Computed values

formula	symmetry	case	experiment	theory	result
Ga₅N₂P₂As	Cm, No. 8	-	-	DFT (PBE)	mean radius of the first coordination shell around the gallium site 2.161 angstrom
MoCoSi	F-43m	-	-	DFT (PBEsol)	D(E) averaged from about 0.2 eV below to about 0.2 eV above E_F 1.361 states/eV per atom; mean Fermi speed 1.880 10⁵ m/s; spin polarisation near the Fermi level 29.90 %; max. atomic spin moment m_s 0.296 Bohr magnetons
InGaAlSb3	P3m1	-	-	DFT (PBEsol)	elastic stiffness constant C44 22.70 GPa; ν_H 0.279; hardness (Vickers, empirical estimate) 3.797 GPa; isotropic aggregate V_P 3.981 km s⁻¹; polycrystalline transverse sound velocity 2.204 km s⁻¹; Debye characteristic temperature from elastic data 233.1 K
In2GaAlS6	P-6m2	-	-	GLLB-SC	theoretical band-gap energy 1.30 eV
Mo₃Ti₃Si₄	Amm2, No. 38	-	-	DFT (PBEsol)	D(E) averaged from about 0.2 eV below to about 0.2 eV above E_F 0.753 states/eV per atom
AlRu	Pm3̄m, No. 221	in the NiAl lattice	unstrained AlRu (Pm-3m): band gap = 0 eV (metallic, no gap)	DFT (PBE)	theoretical band-gap energy 0.00 eV
α-Si3N4	P31c	-0.5% biaxial strain in the (0001) plane	unstrained Si3N4 (P31c): volume = 10.49 Å³/atom (diffraction)	PET-OMat-S (machine-learned potential)	cell volume per atom 10.6 Å³ per atom
ZnCaC₂O₆	R3̄, No. 148	-	-	r²SCAN+D3(BJ)-ATM	CBM effective mass 1.01 m0